Simulation summary

Formula; Space group; System; Functional; Average volume per atom [Å³/atom]; measured
Zr2NbReS8; Imm2; -; rVV10; 20.8; -
TaMo4Ni; P3m1; -; PBEsol; 15.2; -
ZrTi2Se6; C2/m; -1% biaxial strain in the (001) plane; r²SCAN+D3(BJ); 23.6; -
KLiSn4Br10; I422; -; r2SCAN; 31.2; -
IrRh7; Fm-3m; -; PET-MAD-S 1.6 (machine-learned potential); 13.8; -
Cr3Fe; P6_3/mmc; -; PET-OMat-S (machine-learned potential); 11.4; -
BaGe2; I4/mmm; -; r2SCAN; 25.9; BaGe2 (I41/amd): volume 27.76 Å³/atom (diffraction)
MoAl2; I4/mmm; -; HISS; 15.1; -